{"formula": "CsI", "sg": "Fm-3m", "xc": "PET-MAD-S 1.6 (machine-learned potential)", "atomic volume [Å³ per atom]": 58.6, "experiment": "CsI (Pm-3m): volume = 47.62 Å³/atom (diffraction)"}
{"formula": "ordered Ta₀.₅Nb₀.₅Co₂", "sg": "#216", "xc": "DFT-PBEsol", "density of electronic states g(E) within roughly 0.2 eV on either side of the Fermi level [states/eV per atom]": 1.539}
{"formula": "SnPb3SSe2Te", "sg": "Pmm2", "xc": "RPBE", "remark": "doubtful: it includes the strain energy of another functional's geometry", "formation enthalpy [eV per atom]": -0.41}
{"formula": "Rb₂PdCl₄ (rubidium tetrachloropalladate)", "sg": "#123", "xc": "MACE-MPA-0 (machine-learned potential)", "lowest Γ-point phonon frequency excluding acoustic modes (imaginary reported as negative) [1/cm]": 57.57}
{"formula": "Mo₂Fe", "sg": "#69", "case": "+1% [001] uniaxial strain", "xc": "DFT-PBE", "atomic volume [Å³ per atom]": 14.5}
{"formula": "SnSi₃C₂Ge₂", "sg": "#8", "xc": "MACE-MPA-0 (machine-learned potential)", "remark": "without LO-TO splitting", "maximum zone-center phonon frequency (no LO-TO splitting) [1/cm]": 626}
{"formula": "LaCu₂InO₄", "sg": "#12", "case": "biaxially strained by +2% in the (001) plane", "xc": "DFT-PBE", "atomic volume [Å³ per atom]": 16.6}
{"formula": "PtCu₂", "sg": "#164", "xc": "EAM (force field)", "lowest Γ-point phonon frequency excluding acoustic modes (imaginary reported as negative) [1/cm]": 69.85}
{"formula": "ordered WSn₀.₂Si₁.₈", "sg": "#42", "xc": "PET-OMat-S (machine-learned potential)", "formation enthalpy [eV per atom]": -0.18}
{"formula": "SnSSe", "sg": "#11", "case": "biaxially strained by +0.8% in the (100) plane", "xc": "PBE+D3(BJ)", "ΔE vs. the undeformed cell [meV/atom]": 1.141, "mean in-plane stress (negative in compression) [GPa]": 0.965}
{"formula": "tetra-auricupride (AuCu)", "xc": "DFT-PBEsol", "remark": "doubtful", "Fermi velocity averaged over the Fermi surface [10⁵ m/s]": 9.611}
{"formula": "PbSiGe₂", "sg": "#156", "xc": "DFT-PBE", "remark": "doubtful: it includes the strain energy of another functional's geometry", "formation enthalpy [eV per atom]": 0.28}